compound & space group & case & theory & remark & result \\
\hline
KTiCd5 & #2 & - & DFT-r2SCAN & - & volume 23 Å³/atom \\
Ta2ON2 & #31 & - & DFT-r2SCAN & - & volume 11 Å³/atom \\
aluminum phosphate & #118 & pH: 7 & a Pourbaix diagram (r2SCAN+rVV10, with tabulated energies of ions and oxides) & - & driving force to decompose in water at pH 7 and 1.23 V 0.12 eV per atom; share of its atoms other than O and H that dissolve or leave as gas at pH 7 and 1.23 V 0.00 %; volume of the solids with oxygen that it turns into at pH 7 and 1.23 V, over its own 1.0 \\
chalcopyrite magnesium germanium arsenide & - & light: sun, lifetime: 1, gap: HSE06, bands: semilocal & AMSET (on r2SCAN's bands) & - & mobility of electrons in the cell 2224.7 cm²/(V s); mobility of holes in the cell 386.6 cm²/(V s) \\
V2CrFe3Si2 & #224 & - & DFT-r2SCAN & - & volume 11 Å³/atom \\
Ba3CaGeN4 & #2 & - & DFT-r2SCAN & - & formation energy -0.7 eV/atom \\
NbRuWTe6 & P-1 & - & r2SCAN+rVV10 & - & volume 26 Å³/atom \\
SnGe2Si & #122 & - & DFT-r2SCAN & - & density 4.92 g/cm³; cohesive energy 3.88 eV/atom \\
CoVWN4 & #10 & - & DFT-r2SCAN & - & formation energy -0.2 eV/atom \\
Ba4Mn2TiSbO11 & #109 & (101) face & DFT-r2SCAN & may be polar & surface energy 1.0 J/m2 \\
LaV3O6 & C2/m & - & r2SCAN+U & - & largest atomic moment 1.47 μB; magnetisation 0.00 T; lead of parallel spins over the best other order -77 meV per magnetic atom \\
CdSc2S4 & #74 & - & DFT-r2SCAN & - & formation energy -1.7 eV/atom \\